Calculations on SnGeSi<sub>2</sub>O<sub>8</sub> (space group Pmmm, #47) with RPBE yield a volume of 10.0 Å³ per atom. With DFT-PBE, we obtain for Ti4Pt3NiSi8 (space group Pm) (+1% uniaxial strain along [001]) a volume of 15.4 Å³ per atom. Calculations on Ti4VCN4 (space group Immm) (-0.5% biaxial strain in the (001) plane) with DFT-PBEsol yield a volume of 9.1 Å³ per atom. With DFT-PBEsol, we obtain for Ni<sub>2</sub>GaSb (space group Pmn2<sub>1</sub>, #31) a volume of 14.7 Å³ per atom. Calculations on RhCu (space group Pmma, #51) with DFT-PBE yield a volume of 13.3 Å³ per atom. Calculations on Pt (space group Fm-3m) with DFT-PBE yield a volume of 15.6 Å³ per atom. When Pt (Fm-3m) is measured, the volume is 15.09 Å³/atom (diffraction). Calculations on Li2RhGa (space group F-43m) with DFT-PBE yield a volume of 13.6 Å³ per atom. As measured, Li2RhGa (F-43m) has a volume of 13.72 Å³/atom (diffraction). With DFT-PBEsol, we obtain for SnSi<sub>2</sub>Ge<sub>3</sub> (space group Cm, #8) (Cm ordering) a volume of 23.7 Å³ per atom. Calculations on La2ScAlO6 (space group P4/mmm) with DFT-PBE yield a volume of 12.3 Å³ per atom. Calculations on 2H-aluminum nitride with PET-MAD-S 1.6 (machine-learned potential) yield a volume of 10.4 Å³ per atom. As measured, AlN (P63mc) has a volume of 10.43 Å³/atom (diffraction). With DFT (r2SCAN), we obtain for Ge<sub>5</sub>Si<sub>3</sub> (space group Pmm2, #25) (+0.75% [100] uniaxial strain) a volume of 21.8 Å³ per atom. With DFT-PBE, we obtain for Mn2GaAl (space group Pmmm) (spins alternating (001) planes) a volume of 13.6 Å³ per atom.